At the DFT-HSE06 level, orthorhombic CdSe (cadmium selenide) (Pmmn) shows an atomic volume of 32 Å³ per atom. Experimentally, CdSe (P63mc) has a volume of 28.05 Å³/atom (diffraction).